DFT results

1. quartz-type GeO2: rigid-ion Morse (force field) mean atomic volume 16.6 Å³/atom [expt.: volume = 13.53 Å³/atom (diffraction)]
2. NZr (P63/mmc), (10-10)-oriented surface, 8.2 Å film: PBE+rVV10L (remark: doubtful: it includes the strain energy of another functional's geometry) γ_surf 1.85 J m-2
3. FeB-type SiTi, (001)-oriented surface, 7.4 Å film: GGA-PBEsol γ_surf 2.70 J m-2
4. BaZnAsF (P4/nmm): GGA-PBEsol calculated minimum direct band gap 0.219 eV
5. BiS2 (C2/m), (001)-oriented surface, 22.0 Å film: GGA-PBE E_vac − E_CBM 3.87 eV
6. GaS2SeTi2 (C2), (100)-oriented surface, 10.6 Å film: GGA-PBE (remark: doubtful: it includes the strain energy of another functional's geometry) γ_surf 0.14 J m-2
7. Ge5Si4Sn (Imm2), neutral antisite tin on the germanium sublattice (Sn_Ge) (site 1 of 5), 30-atom cell: GGA-PBEsol mean outward relaxation of the nearest neighbours around the defect 0.124 Å, largest host-atom relaxation distance 0.125 Å
8. AlBGaInSb4 (Cm), lead atom occupying a gallium lattice site (Pb_Ga), 1 in 4: SevenNet-0 (machine-learned potential) substitution energy 0.47 eV
9. Ge2Pt (Pnnm), arsenic atom occupying a germanium lattice site (As_Ge), 1 in 16: GGA-PBEsol a 5.726 Å, lattice parameter b 6.222 Å, c lattice constant 2.942 Å, average distance from the impurity site to the 4 nearest atoms 2.517 Å, change in average atomic volume 0.156 %
10. rhombohedral graphite (C) (R-3m), B substituting for C, 1 in 32: GFN1-xTB (tight binding) calculated maximum gap around the Fermi energy 0.234 eV, calculated electronic gap between occupied and empty levels 0.000 eV [expt.: C (diamond, Fd-3m): band gap = 5.45 eV (undoped)]
11. Fe2S3O12 (R-3): GGA-PBE (remark: doubtful: it includes the strain energy of another functional's geometry) E_form -1.24 eV atom⁻¹ [expt.: formation enthalpy = -2583 kJ/mol (298.15 K)]
12. N3Ti2Zr (Immm), (001)-oriented surface, 9.3 Å film: r²SCAN density of states at the Fermi level 0.328 states/eV per atom
13. BeCd2SSe2 (Imm2): GGA-PBEsol (remark: doubtful) relative permittivity εr (electronic contribution, averaged over directions) 7.011, n_avg (long-wavelength limit, mean over directions) 2.648
14. OsSbSe (P21/c), (001)-oriented surface, 8.9 Å film: HSE calculated electronic band gap 0.00 eV
15. B2MgO6Ti (R-3), copper atom occupying a magnesium lattice site (Cu_Mg), 25% Cu: revPBE total magnetization of the cell 1 Bohr magnetons, highest spin magnetic moment among all atomic sites 0.628 Bohr magnetons
16. InGa2N3 (Cm), (010) surface, 10.0 Å film: GGA-PBE γ_surf 1.40 J m-2